DFT results

Formula, Space group, System, Method, Remark, Result, observed
ScGaN₂, R-3m, -, DFT-PBEsol, -, hole mass (harmonic mean over directions) 0.624 m_e, -
Ag₃Ga, P-3m1, -, DFT-PBEsol, -, density 9.871 g/cm³; mean distance to the nearest neighbour 2.801 Å; lattice constant a 2.897 Å; lattice constant c 9.103 Å; mean distance from the Ga site to its 12 nearest neighbours 2.837 Å, -
B₂NP, Pmc2₁, -, DFT-PBEsol, doubtful, static dielectric constant 11.2, -
LuPtSb, F-43m, using the LuNiSb cell parameters, DFT-PBEsol, -, mean distance to the nearest neighbour 2.678 Å; mean distance from the Pt site to its 8 nearest neighbours 2.678 Å, -
NaTiS2, R-3m, -, PET-OMAD-S (machine-learned potential), -, volume 17.5 Å³/atom, volume = 17.87 Å³/atom (diffraction)
NaYS₂, R-3m, -, DFT-PBEsol, -, density 3.312 g/cm³; mean distance to the nearest neighbour 2.765 Å; lattice constant a 3.934 Å; lattice constant c 19.75 Å; mean distance from the Y site to its 6 nearest neighbours 2.722 Å, "a = 3.968, c = 19.89 Å (powder, diffraction)"
TaZrC2, P-4m2, -, DFT-r2SCAN, -, formation energy -0.38 eV/atom, -
ScInN₂, P4/mmm, (001) plane strained biaxially by -3%, DFT-PBEsol, -, "energy relative to the unstrained cell 28.40 meV/atom; mean in-plane stress, positive in tension -13.56 GPa", -